First-principles data

At the LDA level, tetragonal Ti3Cu4 (I4/mmm) ((001) biaxial strain, ε = -1.2%) shows a density of states within about 0.2 eV of the Fermi level of 0.615 states/eV per atom, a spin polarisation near the Fermi level of -1.52 % and a largest spin moment on one atom of 0.172 μB. Experimentally, unstrained Ti3Cu4 (I4/mmm) has an ordered moment of 0.17 μB (single crystal, for Ti, 5 K, single-crystal neutron diffraction). According to LDA, Heusler NbCo2Al has a density of states within about 0.2 eV of the Fermi level of 0.725 states/eV per atom, a mean Fermi velocity of 2.300 10⁵ m/s, a spin polarisation near the Fermi level of 2.76 % and a largest spin moment on one atom of 0.827 μB. When it is measured, the ordered moment is 0.67 μB (for Co). According to HSE06, B19 MoPt ((001) biaxial strain, ε = +1.5%) has a density of states within about 0.2 eV of the Fermi level of 0.474 states/eV per atom and a mean Fermi velocity of 4.982 10⁵ m/s. At the r2SCAN level, HfW2N (P4/nmm) shows a density of states within about 0.2 eV of the Fermi level of 0.442 states/eV per atom, a shear modulus (Hill average) of 141.7 GPa, a Young's modulus (Hill average) of 365.3 GPa, an elastic constant C11 of 478.7 GPa, an elastic constant C12 of 185.6 GPa and an elastic constant C13 of 191.8 GPa.